Simulation summary

| Crystal | Space group | Case | Functional | Remark | Result | measured |
|---|---|---|---|---|---|---|
| kesterite SnZnCuAgSe$_{4}$ | - | - | HSE06 | - | calculated smallest valence-to-conduction band separation at the same k-point 0.79 eV; bandgap calculated with spin–orbit coupling (SOC) 0.71 eV | SnZnCuAgSe4 (alloy, I-4): band gap 1.12 eV (film) |
| SrTi2O5 | Pnma | - | HSE06 | - | calculated smallest valence-to-conduction band separation at the same k-point 4.79 eV; ρ 4.19 g cm⁻³; energy relative to competing phases 5 meV per atom | - |
| ScSbS3 | Pnma | - | HSE06 | - | calculated smallest valence-to-conduction band separation at the same k-point 2.19 eV; bandgap calculated with spin–orbit coupling (SOC) 2.07 eV | - |
| Sb$_{2}$TeO$_{6}$ | C2/c, no. 15 | - | HSE06 | - | calculated smallest valence-to-conduction band separation at the same k-point 2.96 eV; bandgap calculated with spin–orbit coupling (SOC) 2.96 eV; ρ 5.00 g cm⁻³; energy relative to competing phases 263 meV per atom | - |
| Ga$_{2}$HgS$_{2}$ | R$\bar{3}$m, no. 166 | - | HSE06 | - | calculated smallest valence-to-conduction band separation at the same k-point 1.85 eV | - |
| NbSnO$_{4}$ | C2/c, no. 15 | - | HSE06 | - | calculated smallest valence-to-conduction band separation at the same k-point 2.71 eV; bandgap calculated with spin–orbit coupling (SOC) 2.41 eV | - |
| In$_{2}$Mg$_{2}$Se$_{4}$S | P$\bar{3}$m1, no. 164 | - | HSE06 | - | calculated smallest valence-to-conduction band separation at the same k-point 1.73 eV; bandgap calculated with spin–orbit coupling (SOC) 1.60 eV; ρ 4.40 g cm⁻³; energy relative to competing phases 38 meV per atom | - |
| 2H-gadolinium diiodide | - | - | HSE06 | - | calculated smallest valence-to-conduction band separation at the same k-point 1.68 eV | - |
| GaBe$_{2}$CuTe$_{4}$ | I$\bar{4}$, no. 82 | - | HSE06 | - | calculated smallest valence-to-conduction band separation at the same k-point 1.87 eV | - |
| Sm3GaO6 | Cmc21 | - | HSE06 | 4f levels left out | calculated smallest valence-to-conduction band separation at the same k-point 5.47 eV; bandgap calculated with spin–orbit coupling (SOC) 5.31 eV | - |
| Mg8Cd3SnS12 | P1 | - | r2SCANh | - | calculated smallest valence-to-conduction band separation at the same k-point 2.64 eV; bandgap calculated with spin–orbit coupling (SOC) 2.34 eV; ρ 3.00 g cm⁻³; energy relative to competing phases 67 meV per atom | - |
| Ba3Si4P6 | P21/m | - | HSE06 | - | calculated smallest valence-to-conduction band separation at the same k-point 1.07 eV; bandgap calculated with spin–orbit coupling (SOC) 1.07 eV | - |
| In$_{2}$GeTe | I$\bar{4}$2d, no. 122 | - | HSE06 | - | calculated smallest valence-to-conduction band separation at the same k-point 0.40 eV | - |
| Ca$_{3}$Se$_{2}$Cl$_{2}$ | R$\bar{3}$m, no. 166 | - | HSE06 | - | calculated smallest valence-to-conduction band separation at the same k-point 4.56 eV | - |
| Zn3Ta2O8 | C2/c | - | HSE06 | - | calculated smallest valence-to-conduction band separation at the same k-point 5.40 eV; ρ 7.09 g cm⁻³; energy relative to competing phases -14 meV per atom | band gap 4.5 eV (powder, UV-Vis diffuse reflectance) |
| In$_{2}$BaTe$_{4}$ | Cccm, no. 66 | - | HSE06 | - | calculated smallest valence-to-conduction band separation at the same k-point 1.88 eV; bandgap calculated with spin–orbit coupling (SOC) 1.47 eV | - |
| La3BiSe6 | Pnnm | - | HSE06 | - | calculated smallest valence-to-conduction band separation at the same k-point 1.38 eV; bandgap calculated with spin–orbit coupling (SOC) 1.33 eV | - |
| TaSmNaKO$_{5}$ | P4/nmm, no. 129 | - | HSE06 | 4f levels left out | calculated smallest valence-to-conduction band separation at the same k-point 5.08 eV | - |
| TaBa$_{2}$Li$_{3}$N$_{4}$ | C2/c, no. 15 | - | r2SCANh | - | calculated smallest valence-to-conduction band separation at the same k-point 3.56 eV; bandgap calculated with spin–orbit coupling (SOC) 3.44 eV; ρ 5.75 g cm⁻³; energy relative to competing phases -10 meV per atom | - |
| BaNi$_{2}$As$_{2}$O$_{8}$ | R$\bar{3}$, no. 148 | - | r2SCAN+U | - | calculated smallest valence-to-conduction band separation at the same k-point 3.78 eV; bandgap calculated with spin–orbit coupling (SOC) 3.78 eV | - |
| GaNdSi$_{2}$O$_{7}$ | P2$_{1}$/c, no. 14 | - | HSE06 | 4f levels left out | calculated smallest valence-to-conduction band separation at the same k-point 6.40 eV | - |
| rucklidgeite (PbBi2Te4) | R-3m | no spin | r2SCAN+rVV10 | - | calculated smallest valence-to-conduction band separation at the same k-point 0.78 eV | - |
| AlHg$_{2}$CuTe$_{4}$ | I$\bar{4}$, no. 82 | - | HSE06 | - | calculated smallest valence-to-conduction band separation at the same k-point 1.02 eV; bandgap calculated with spin–orbit coupling (SOC) 0.77 eV | - |
| columbite titanium dioxide | - | - | HSE06 | - | calculated smallest valence-to-conduction band separation at the same k-point 4.30 eV; ρ 4.37 g cm⁻³; energy relative to competing phases 29 meV per atom | density 4.39 g/cm³ (srilankite); TiO2 (anatase, I41/amd): smallest direct gap 3.98 eV (experiment quoted from earlier work) |
| MgAg$_{2}$SiSe$_{4}$ | I$\bar{4}$2m, no. 121 | - | HSE06 | - | calculated smallest valence-to-conduction band separation at the same k-point 1.83 eV; bandgap calculated with spin–orbit coupling (SOC) 1.75 eV | - |
| HgCd2Te3 | Cc | - | HSE06 | - | calculated smallest valence-to-conduction band separation at the same k-point 0.95 eV; bandgap calculated with spin–orbit coupling (SOC) 0.65 eV | - |
| Sb2S3 | R-3m | - | HSE06+D3 | - | calculated smallest valence-to-conduction band separation at the same k-point 0.59 eV; bandgap calculated with spin–orbit coupling (SOC) 0.48 eV; ρ 4.90 g cm⁻³; energy relative to competing phases 87 meV per atom | Sb2S3 (Pnma): smallest direct gap 1.72 eV (single crystal, direct, optical absorption), density 4610 kg/m³; Sb2S3 (orthorhombic): band gap 1.7 eV (0 K, approximate) |
| 3C-silicon carbide | F$\bar{4}$3m, no. 216 | - | r2SCANh | - | calculated smallest valence-to-conduction band separation at the same k-point 5.73 eV; ρ 3.24 g cm⁻³; energy relative to competing phases -316 meV per atom | smallest direct gap 6.0 eV (cubic, 300 K), density 3.2 g/cm³ (cubic, 298 K) |
| Mg2FeNb2O8 | C2/c | - | HSE06 | - | calculated smallest valence-to-conduction band separation at the same k-point 2.53 eV | - |
| CdMgSeS | Pca2$_{1}$, no. 29 | - | HSE06 | - | calculated smallest valence-to-conduction band separation at the same k-point 2.79 eV | - |
| scandium disilicate (Sc$_{2}$Si$_{2}$O$_{7}$) | P$\bar{1}$, no. 2 | - | HSE06 | - | calculated smallest valence-to-conduction band separation at the same k-point 5.97 eV | - |
| VNbO$_{5}$ | Pnma, no. 62 | - | HSE06 | - | calculated smallest valence-to-conduction band separation at the same k-point 3.31 eV | - |